Simulation summary

monoclinic barium pentatitanate [P21/c]; PBE+D3; lattice constant a: 7.551 Å; lattice constant b: 14.088 Å; lattice constant c: 9.937 Å; cell angle β: 130.28 degrees
Ca2Fe2O5 [Pnma]; PBE+U; lattice constant a: 5.523 Å; lattice constant b: 14.809 Å; lattice constant c: 5.629 Å; vs measured: a = 5.429, b = 14.771, c = 5.559 Å (diffraction, on the paper's own axes)
monoclinic cobalt diphosphide [P21/c]; r2SCAN+D4; lattice constant a: 5.501 Å; lattice constant b: 5.506 Å; lattice constant c: 5.569 Å; cell angle β: 114.42 degrees; vs measured: a = 5.55, b = 5.54, c = 5.61 Å (powder, on the paper's own axes)
monoclinic molybdenum dioxide; vdW-DF2; lattice constant a: 5.675 Å; lattice constant b: 4.964 Å; lattice constant c: 5.766 Å; cell angle β: 119.58 degrees; vs measured: a = 5.618, b = 4.867, c = 5.637 Å (monoclinic, powder XRD, on the paper's own axes)